First-principles data

We ran DFT (PBEsol) on Al5 Co1 Rh4 (P4/m, no. 83) and found that its V/N is 12.8 Å³/atom.

When O3 V1 Y1 (Pnma) is measured, the ordered moment is 1.72 μB (for V, at 10 K, by neutron diffraction, on a single crystal). We ran DFT (PBE) on O3 V1 Y1 (Imma, no. 74) and found that its DOS within ~0.2 eV of E_F is 0.532 states/eV per atom, its electron spin polarization in an energy window around E_F is 99.80 % and its largest on-site spin moment is 1.779 μ_B.

We ran r2SCAN meta-GGA on Bi1 Na1 O6 Ru2 (P4/mmm, no. 123) and found that its density is 7.415 g/cm³, its mean nearest-neighbour (NN) spacing is 2.084 Å, its lattice parameter a is 3.975 Å, its unit-cell edge length c is 7.515 Å and its mean distance d_avg of the 12 nearest atoms from the Na site is 2.867 Å.

When Ag1 Au4 Co1 Sn6 (P3m1, no. 156) is calculated with DFT (PBEsol), the V/N is 21.3 Å³/atom.

When As1 In2 N1 (Pmn2₁, no. 31) (biaxially strained by +2.4% in the (001) plane) is calculated with MACE-MPA-0 (machine-learned potential), the strain energy is 9.619 meV atom⁻¹ and the average in-plane normal stress (+ tensile, − compressive) is 2.886 GPa.

When ScGa2AlO6 (R3) is calculated with MACE-MPA-0 (machine-learned potential), the elastic stiffness coefficient c44 is 77.92 GPa, the ν_VRH is 0.306, the v_L (polycrystal) is 7.782 km s⁻¹, the polycrystalline transverse sound velocity is 4.113 km s⁻¹ and the Debye temperature derived from elastic moduli is 632.3 K.

When a 2D sheet of As1 Sb1 Se1 Te2 is calculated with DFT-LDA, the valence band maximum below the vacuum level is 4.70 eV.

We ran DFT (PBE) on Al1 In3 O6 (R3, no. 146) and found that its density is 6.485 g/cm³, its mean nearest-neighbour (NN) spacing is 2.017 Å, its lattice parameter a is 5.392 Å, its unit-cell edge length c is 14.26 Å and its mean distance d_avg of the 6 nearest atoms from the Al site is 1.969 Å.

We ran DFT (PBEsol) on Ge3 N8 Si3 (C2, no. 5) (biaxially strained by -0.8% in the (001) plane) and found that its longest N bond length in the first coordination shell is 1.862 Å and its strain perpendicular to the (001) plane is 0.476 %.

As measured, unstrained LuBO3 (R-3c) has a volume of 11.31 Å³/atom (diffraction). When calcite lutetium borate (biaxially strained by -1% in the (0001) plane) is calculated with DFT (PBEsol), the V/N is 11.2 Å³/atom.

We ran DFT (PBEsol) on a 2D sheet of Bi1 Sb1 Sn1 Te4 (+2% in-plane biaxial strain) and found that its valence band maximum below the vacuum level is 5.12 eV.

Experimentally, CO2 (Pa-3) at ambient pressure has a volume of 14.82 Å³/atom (150 K, diffraction). We ran optB88-vdW on carbon dioxide (P6₂22, no. 180) (P = 9 GPa) and found that its V/N is 8.0 Å³/atom.

We ran DFT (PBE) on TiSi (Cmmm) and found that its DOS within ~0.2 eV of E_F is 0.539 states/eV per atom and its Fermi-surface average of v_F is 4.429 10⁵ m/s.

We ran HSE06@PBE on N2 Sr2 Zn1 (I4/mmm, no. 139) and found that its calculated lowest direct bandgap is 1.748 eV.

When Ag1 Al1 Au1 (R3m, no. 160) (shear strain of +2.4% between the [0001] and [112̄0] directions) is calculated with WC, the DOS within ~0.2 eV of E_F is 0.251 states/eV per atom and the Fermi-surface average of v_F is 10.48 10⁵ m/s.

We ran MACE-MPA-0+D3(BJ) (machine-learned potential) on S1 Se3 W2 (P2/m, no. 10) (biaxially strained by +2% in the (001) plane) and found that its V/N is 20.4 Å³/atom.

We ran SevenNet-0 (machine-learned potential) on Cd1 O4 Si1 Zn1 (Imma, no. 74) and found that its V/N is 11.4 Å³/atom.

Experimentally, InF3 (R-3c) has a band gap of 8.2 eV. When indium fluoride (R3̄c, no. 167) is calculated with HSE06 hybrid DFT, the calculated lowest direct bandgap is 6.410 eV.

When fergusonite lanthanum niobate (C2/c, no. 15) (biaxially strained by +1.5% in the (001) plane) is calculated with DFT (PBEsol), the strain energy is 2.415 meV atom⁻¹ and the average in-plane normal stress (+ tensile, − compressive) is 1.931 GPa.

When Ga1 N4 Y3 (P3m1, no. 156) (P = 8 GPa) is calculated with HSE06@PBE, the calculated band gap is 1.71 eV.

In the lab, Sr (Fm-3m) shows a Poisson's ratio of 0.28 (fcc, polycrystal). When strontium (Fm3̄m, no. 225) is calculated with r2SCAN meta-GGA, the ν_VRH is 0.299.

When Ga1 Ge1 Sb3 Sn1 Te8 (Pm, no. 6) (-1.2% axial strain in the [010] direction) is calculated with DFT-LDA, the V/N is 28.6 Å³/atom.

When Ba1 O6 Pb1 Zr2 (Pmm2, no. 25) (+1.6% uniaxial deformation along [001], cell otherwise fixed) is calculated with DFT (PBEsol), the strain energy is 2.293 meV atom⁻¹ and the σ (uniaxial, tension positive) is 3.085 GPa.

We ran DFT-LDA on LaNiSi (I41md) (-3% biaxial strain in the (001) plane, other dimensions held) and found that its DOS within ~0.2 eV of E_F is 0.717 states/eV per atom, its strain energy is 27.32 meV atom⁻¹ and its average in-plane normal stress (+ tensile, − compressive) is -8.125 GPa.